cubic PbO (lead(II) oxide) (space group #225) | HSE06 | average volume per atom 17.6 Å^3/atom; vs experimental value: PbO (P4/nmm): volume = 19.83 Å³/atom (295 K, diffraction)
orthorhombic TiSi3O8 (space group #65) | GW (G₀W₀@r2SCAN) | calculated direct band gap 4.174 eV
orthorhombic ordered Ga0.2Al0.8N (space group #71), +1.5% uniaxial strain along [010] | TM | calculated energy gap 3.26 eV
Pb2MgS3 (space group P-3m1) | mBEEF | calculated direct band gap 1.438 eV
tetragonal ZrPdAg (space group #107) | r2SCAN+SOC | average DOS within approximately ±0.2 eV of the Fermi level 0.425 states/eV per atom | avg. Fermi velocity v_F 4.891 10⁵ m/s
W3Ir (space group Pm-3n) | PBEsol | VRH Poisson's ratio 0.314 | aggregate compressional wave velocity V_P 5.123 km s⁻¹ | speed of sound (shear waves, polycrystal) 2.667 km s⁻¹ | elastic Debye temperature θ_D 357.5 K
trigonal CaMg2PAs (space group #156) | r2SCAN | cell parameter a 4.286 angstrom | unit-cell parameter c 7.037 angstrom | theoretical density 2.885 g/cm3 | mean NN distance 2.689 angstrom
trigonal SrBi2O6 (space group #162) | PBEsol | ε_s 11.7
orthorhombic RhIn2 (space group #36), -1.5% uniaxial strain along [001] | PBEsol | softest optical mode frequency at q = 0 (negative if unstable) 26.50 cm⁻¹
orthorhombic Ru2CuAg (space group #47) | LDA | average volume per atom 13.5 Å^3/atom
tetragonal ordered Cs0.5Rb0.5LiS (space group #99) | SevenNet-l3i5 (machine-learned potential) | arithmetic mean of the Voigt and Reuss shear moduli 12.73 GPa | Young's modulus E in the Hill approximation 31.62 GPa | C11 44.63 GPa | C12 10.62 GPa | C13 14.42 GPa | C33 22.95 GPa
trigonal AgAlS2 (silver aluminum sulfide) (space group #156), -3% biaxial strain in the (0001) plane | HISS | calculated direct band gap 3.191 eV; vs experimental value: unstrained AgAlS2 (chalcopyrite, I-42d): band gap = 3.13 eV
orthorhombic K3Na6AsP2 (space group #71) | PBEsol (remark: doubtful) | ε_s 18.5
monoclinic Na2NiZnO4 (space group #10), -2.4% uniaxial strain along [100] | PBEsol | average volume per atom 10.0 Å^3/atom
YTlGeI6 (space group P312) | r2SCAN | average volume per atom 43.9 Å^3/atom
vacancy-ordered double perovskite cesium hafnium chloride | SG4 | highest zone-center phonon frequency of the computed cell 324.4 cm⁻¹